DFT results

Formula  Space group  Case  Theory  Remark  Formation enthalpy [eV per atom]  experiment
GaIn₄Sb₅  Imm2  -  DFT (PBEsol)  -  -0.08  -
AlB₃SbAs₃  R3m  -  PBEsol+D3  doubtful: it includes the strain energy of another functional's geometry  0.20  -
PbSnO₂  Pmma  sheet, 1 layer  revTPSS  doubtful: it includes the strain energy of another functional's geometry  -1.25  -
La₄Sn₂Pb  I4̄2d  -  DFT (PBEsol)  -  -0.74  -
Al₄B₂P₅N  P1  -  PBEsol+D3  doubtful: it includes the strain energy of another functional's geometry  -0.54  -
MoPO₅  P4/n  -  DFT (PBE)  doubtful: it includes the strain energy of another functional's geometry  -1.92  -
KAgIn2Se4  I-4  -  PW91  -  -0.62  -
ScGaAl₂N₄  Pm  -  r2SCAN meta-GGA  -  -1.38  -
3R-TaS₂  -  sheet, 1 layer  PBE+D3(BJ)  -  -1.08  -
monoclinic KO3Cl  P21/m  -  revTPSS  doubtful: it includes the strain energy of another functional's geometry  -0.69  formation enthalpy = -397.7 kJ/mol (298.15 K, National Bureau of Standards evaluation of thermochemical measurements)
Co₂NiRuSi₈  Pmm2  -  DFT-LDA  doubtful: it includes the strain energy of another functional's geometry  -0.48  -
Ba₂SrSi₆  P3̄m1  -  PET-OMat-S (machine-learned potential)  -  -0.34  -